{"compound": "IrS2", "space_group": "#62", "measured": "optical gap 0.9 eV (orthorhombic, polycrystal, p-type)", "method": "revTPSS", "theoretical minimum vertical gap between the valence and conduction bands [eV]": 0.68}
{"compound": "CsTa3O6(SeO3)2", "space_group": "#164", "method": "B3LYP", "theoretical minimum vertical gap between the valence and conduction bands [eV]": 4.44}
{"compound": "BeAl6O10", "space_group": "#14", "method": "HSE06", "theoretical minimum vertical gap between the valence and conduction bands [eV]": 7.46}
{"compound": "rhombohedral TiF3", "space_group": "#167", "method": "r²SCANh", "theoretical minimum vertical gap between the valence and conduction bands [eV]": 1.93}
{"compound": "antifluorite Na2Se", "space_group": "Fm-3m", "system": "on the r2SCAN+rVV10 structure", "method": "CAM-B3LYP", "theoretical minimum vertical gap between the valence and conduction bands [eV]": 5.68}
{"compound": "marcasite-type OsP2", "space_group": "#58", "system": "on the r2SCAN structure", "method": "G0W0 from r²SCAN, plus r²SCAN's shift by spin-orbit coupling", "theoretical minimum vertical gap between the valence and conduction bands [eV]": 1.36}
{"compound": "wurtz-stannite AgCd2GaS4", "measured": "band gap 2.28 eV (single crystal, 297 K, optical absorption edge)", "method": "vdW-DF3-opt2", "theoretical minimum vertical gap between the valence and conduction bands [eV]": 0.94}
{"compound": "Ba3Sr2Ti5O15", "space_group": "#12", "measured": "Ba0.6Sr0.4TiO3 (alloy, Pm-3m): smallest direct gap 3.55 eV (film, optical transmission)", "method": "vdW-DF2", "theoretical minimum vertical gap between the valence and conduction bands [eV]": 1.82}
{"compound": "iron pyrite (FeS2)", "system": "on the r2SCAN structure", "method": "PBE0", "theoretical minimum vertical gap between the valence and conduction bands [eV]": 2.96}
{"compound": "CuP2", "space_group": "#14", "system": "on the r2SCAN structure", "method": "B3LYP", "theoretical minimum vertical gap between the valence and conduction bands [eV]": 2.07}
{"compound": "AgI", "space_group": "#216", "measured": "band gap 2.8 eV (zincblende)", "method": "RPBE", "theoretical minimum vertical gap between the valence and conduction bands [eV]": 1.55}
{"compound": "NaLiHSiB3O8", "space_group": "P21/c", "method": "PBEsol", "theoretical minimum vertical gap between the valence and conduction bands [eV]": 5.30}
{"compound": "AlI3", "space_group": "#14", "method": "vdW-DF-cx", "theoretical minimum vertical gap between the valence and conduction bands [eV]": 2.99}
{"compound": "A-type Pr2O3", "space_group": "#164", "method": "PBE+D3", "remark": "4f levels left out", "theoretical minimum vertical gap between the valence and conduction bands [eV]": 4.10}
{"compound": "Cs2AgInCl6 double perovskite", "space_group": "#225", "method": "r2SCAN", "theoretical minimum vertical gap between the valence and conduction bands [eV]": 1.61}
{"compound": "PbBiO2Cl", "space_group": "Cmcm", "system": "on the r2SCAN structure", "measured": "optical gap 2.45 eV (at an unstated temperature, by diffuse reflectance, on a powder)", "method": "PBE0", "theoretical minimum vertical gap between the valence and conduction bands [eV]": 3.78}
{"compound": "rock-salt YN", "space_group": "#225", "system": "on the r2SCAN structure", "measured": "smallest direct gap 1.45 eV (powder, optical absorption edge)", "method": "PBE0", "theoretical minimum vertical gap between the valence and conduction bands [eV]": 2.21}
{"compound": "WCl4", "space_group": "#12", "method": "PBE0", "theoretical minimum vertical gap between the valence and conduction bands [eV]": 2.17}
{"compound": "stibnite Sb2S3", "space_group": "Pnma", "system": "on the r2SCAN+rVV10 structure", "measured": "smallest direct gap 1.72 eV (single crystal, direct, optical absorption)", "method": "HSE06 with spin-orbit coupling", "theoretical minimum vertical gap between the valence and conduction bands [eV]": 1.85}
{"compound": "orthorhombic Ta3N5", "system": "on the r2SCAN structure", "method": "DD-r²SCANH with spin-orbit coupling", "theoretical minimum vertical gap between the valence and conduction bands [eV]": 2.48}
{"compound": "scheelite-type PbWO4", "space_group": "I41/a", "system": "on the r2SCAN structure", "measured": "band gap 4.7 eV (thermoluminescence and photocurrent)", "method": "an optimally tuned hybrid with spin-orbit coupling", "theoretical minimum vertical gap between the valence and conduction bands [eV]": 4.80}
{"compound": "CuAs2O4", "space_group": "#135", "method": "rev-vdW-DF2", "theoretical minimum vertical gap between the valence and conduction bands [eV]": 1.14}
{"compound": "NaCl-type RbH", "measured": "optical gap 4.91 eV (at an unstated temperature, by optical transmission)", "method": "HSEsol", "theoretical minimum vertical gap between the valence and conduction bands [eV]": 3.73}
{"compound": "epsilon-TeI4", "method": "RPBE", "remark": "it relaxed far from the starting structure", "theoretical minimum vertical gap between the valence and conduction bands [eV]": 2.00}
{"compound": "TlInP2Se6", "space_group": "#2", "system": "on the r2SCAN+rVV10 structure", "method": "HISS", "theoretical minimum vertical gap between the valence and conduction bands [eV]": 2.60}
{"compound": "marcasite RuP2", "system": "on the r2SCAN structure", "method": "evGW0", "theoretical minimum vertical gap between the valence and conduction bands [eV]": 1.41}
{"compound": "EuVO4", "space_group": "I41/amd", "method": "HSE06", "theoretical minimum vertical gap between the valence and conduction bands [eV]": 3.43}
{"compound": "TbFeO3", "space_group": "Pnma", "method": "HSEsol", "remark": "4f levels left out", "theoretical minimum vertical gap between the valence and conduction bands [eV]": 3.51}
{"compound": "Y3Fe5O12 garnet", "measured": "band gap 3.0 eV", "method": "r²SCAN+rVV10", "theoretical minimum vertical gap between the valence and conduction bands [eV]": 1.60}
{"compound": "Hg3AsS4Br", "space_group": "#186", "system": "on the r2SCAN structure", "method": "r²SCANh", "theoretical minimum vertical gap between the valence and conduction bands [eV]": 2.58}
{"compound": "Cu2ZnSnS4", "space_group": "I-4", "method": "r²SCAN0", "theoretical minimum vertical gap between the valence and conduction bands [eV]": 2.41}
{"compound": "FePS3", "space_group": "#12", "method": "HSE06+D3", "remark": "D3 may have made this false", "theoretical minimum vertical gap between the valence and conduction bands [eV]": 2.82}